Calculated properties

Task: estimate the DFT (PBE) result for Mg2MoO4Br2 (Amm2).
Answer: mass per unit volume 2.06 g/cm³, decomposition energy ΔEd (compound minus competing phases) 21 meV atom⁻¹ and E_coh per atom 4.76 eV/atom

Q: What does DFT (PBE) give for orthorhombic NaSrPtAs (Pnma, No. 62)?
A: The mass per unit volume is 6.73 g/cm³, the decomposition energy ΔEd (compound minus competing phases) is 37 meV atom⁻¹, the E_coh per atom is 3.57 eV/atom and the density of states at the Fermi level is 0.15 per eV per atom.

Measurements on Na2SO4 (Cmcm) find a volume of 12.57 Å³/atom (diffraction).
Task: estimate the HSE06 hybrid DFT result for tetragonal anhydrous sodium sulfate (Na2SO4) (I-42m, No. 121).
Answer: atomic volume 16 Å³/atom

Q: What does r2SCAN+rVV10 give for orthorhombic TiMn2Rh4Sb3 (Imm2, No. 44)?
A: The net magnetization is 0.9 μB/atom.

Task: estimate the r2SCAN meta-GGA result for KIrCl2F4 (P42/mcm).
Answer: formation enthalpy -1.7 eV/atom

Experiment gives LiAsSe2 (Cc) a band gap of 1.06 eV (powder).
Task: estimate the HSE06 hybrid DFT result for LiAsSe2 (Cc).
Answer: calculated minimum direct band gap 1.36 eV

Task: estimate the r2SCAN+rVV10 result for tetragonal RbTlSe2 (I-4m2, No. 119).
Answer: formation enthalpy -0.8 eV/atom

Task: estimate the DFT (PBE) result for Zr4VSi3 (I4/mcm).
Answer: mass per unit volume 5.87 g/cm³, decomposition energy ΔEd (compound minus competing phases) 68 meV atom⁻¹, E_coh per atom 6.26 eV/atom and density of states at the Fermi level 0.68 per eV per atom

Q: What does r2SCAN meta-GGA give for cubic Li4MnH6 (Im-3m, No. 229)?
A: The mass per unit volume is 1.48 g/cm³, the decomposition energy ΔEd (compound minus competing phases) is 43 meV atom⁻¹ and the E_coh per atom is 2.46 eV/atom.

Task: estimate the LDA against the same mixture result for CsRbAu2 (C2/c) (compare: mixture).
Answer: LDA energy relative to the mixture of competing phases 27 meV atom⁻¹

Task: estimate the GW (G₀W₀@r2SCAN) result for tetragonal yttrium oxybromide (YOBr) (P4/nmm, No. 129) (start: r²SCAN).
Answer: calculated bandgap 6.8 eV

Task: estimate the r2SCAN meta-GGA result for tetragonal CeMgOsSi (P4/nmm, No. 129).
Answer: atomic volume 24 Å³/atom

Q: What does r2SCAN+rVV10 give for LaI2Br (P-1) (no spin)?
A: The atomic volume is 37 Å³/atom.

Q: What does r2SCAN+rVV10 give for orthorhombic K3Zn(NO3)Cl4 (Pnma, No. 62)?
A: The elastic shear modulus is 9 GPa and the Young's modulus (Y) is 24 GPa.

Task: estimate the HSE06 hybrid DFT result for monoclinic ZrI2Br (C2/m, No. 12).
Answer: atomic volume 40 Å³/atom

Q: What does r2SCAN+rVV10 give for tetragonal potassium hexachlororhenate(IV) (K2ReCl6) (P4/mmm, No. 123)?
A: The net magnetization is 0.3 μB/atom.